formula, symmetry, functional, remark, result, experiment
Ni4Si3Sr2, "I-4m2, no. 119", PBEsol, -, spin polarisation near the Fermi level -7.90 %; largest spin moment on one atom 0.258 μB, -
titanium disulphide, "C2/m, no. 12", vdW-DF2, -, volume 23.7 Å³/atom, TiS2 (P-3m1): volume 18.96 Å³/atom (diffraction)
AlFeMnMo, "F-43m, no. 216", PBEsol+DMFT, -, largest lasting moment of a d shell in the paramagnet 0.133 μB; largest instantaneous moment of a d shell 1.855 μB; mass enhancement of the quasiparticles 1.286, -
Nb5Pb, "Cmmm, no. 65", PBEsol, without LO-TO splitting, highest zone-center phonon frequency 236 cm-1, -